DFT results

When InS (indium monosulfide) (R3m) is calculated with HSE06@PBE, the calculated lowest direct band-gap energy E_dir is 1.336 eV. Experimentally, InS (β, orthorhombic) has a smallest direct gap of 2.58 eV. We ran PBEsol on ordered AlP0.5As0.5 (R3m) (at a pressure of 3 GPa) and found that its lowest q = 0 optical phonon frequency ν_opt (minus sign if imaginary) is 79.58 cm⁻¹, its direction-averaged optical dielectric constant is 8.799, its polarization-averaged long-wavelength refractive index is 2.966 and its double refraction (n_e − n_o) is 0.002. We ran PBE on Sr2ZrRuO6 (P4/mmm) (at 8 GPa) (remark: doubtful) and found that its average DOS within approximately ±0.2 eV of the Fermi level is 0.365 states/eV per atom and its max. atomic spin moment m_s is 1.013 Bohr magnetons. When ordered IrGe0.25Si0.75 (R3) is calculated with PET-OMat-S (machine-learned potential), the lowest q = 0 optical phonon frequency ν_opt (minus sign if imaginary) is 95.88 cm⁻¹. When Li6S2HI (C2) (+3% (001) biaxial strain, out-of-plane dimension fixed) is calculated with PBEsol (remark: doubtful), the strain energy E_s is 6.148 meV/atom. When ordered Zr0.25Ti0.75O2 (P2/m) (under biaxial strain of -1% in the (010) plane) is calculated with PBEsol+U, the calculated energy gap is 2.32 eV. We ran HSE06 on a sheet of GeO and found that its calculated lowest direct band-gap energy E_dir is 3.367 eV. We ran MS2 on NbMoS2Se2 (P-6m2) (under biaxial strain of -3% in the (0001) plane) and found that its average DOS within approximately ±0.2 eV of the Fermi level is 0.490 states/eV per atom. When FeCo3Zn4O8 (Cm) is calculated with PBE+U, the lattice constant a is 11.46 Å, the b-axis length is 6.564 Å, the unit-cell parameter c is 5.291 Å and the lattice parameter β (conventional cell) is 90.30 °. When Cr9Cu3O16 (C2) is calculated with PBE+U, the volume is 10.9 Å³/atom. We ran r2SCAN on Pd6InBBi (P-6) and found that its average DOS within approximately ±0.2 eV of the Fermi level is 0.318 states/eV per atom. We ran PET-OMAD-S (machine-learned potential) on Cu2NCl (C2) and found that its formation energy per atom is 0.28 eV atom⁻¹. We ran LDA on ordered MnZr0.5Ti0.5O3 (R3) and found that its formation energy per atom is -2.70 eV atom⁻¹. When Cu2RhCoAl4 (P4/mmm) is calculated with LDA, the magnetic moment is 0.00 μB/atom. When ordered Mg0.8Zn0.2O (I4/m) (under biaxial strain of -2% in the (001) plane) is calculated with PBEsol, the out-of-plane strain ε_⊥ for the (001) orientation is 1.542 %. When VHfS4 (P2/m) is calculated with r2SCAN+D3(BJ)-ATM, the average DOS within approximately ±0.2 eV of the Fermi level is 0.338 states/eV per atom, the spin polarisation near the Fermi level is 88.75 % and the max. atomic spin moment m_s is 1.135 Bohr magnetons. When GeSi2C2Sn (P3m1) (+1.6% uniaxial strain along [11-20]) is calculated with PBEsol, the average lateral strain is -0.399 %. We ran PBE0@PBE on YNbO4 (yttrium niobate) (Cmmm) (at a pressure of 5 GPa) and found that its calculated lowest direct band-gap energy E_dir is 5.186 eV. Measurements on YNbO4 (C2/c) at ambient pressure find a band gap of 4.4 eV (transmittance). When Cu4TiS4 (I-42m) is calculated with HSE06, the calculated lowest direct band-gap energy E_dir is 2.771 eV. When InScO3 (R3c) is calculated with PBEsol, the hole conductivity effective mass (directional harmonic mean) is 1.798 mₑ. We ran WC on Mg2AgCd (Fm-3m) (at a pressure of 8 GPa) and found that its volume is 17.2 Å³/atom. We ran LDA on ordered Ga0.5In0.5As0.5Sb0.5 (R3m) (+1.5% [0001] uniaxial strain) and found that its average lateral strain is -0.310 %. When YScAl2N4 (C2) is calculated with PBEsol, the volume is 10.7 Å³/atom. When Pt4CuAl10 (I4/mmm) (-2.4% [110] uniaxial strain) is calculated with SevenNet-l3i5 (machine-learned potential), the strain energy E_s is 1.060 meV/atom and the applied uniaxial stress (σ > 0 for tension) is -0.846 GPa.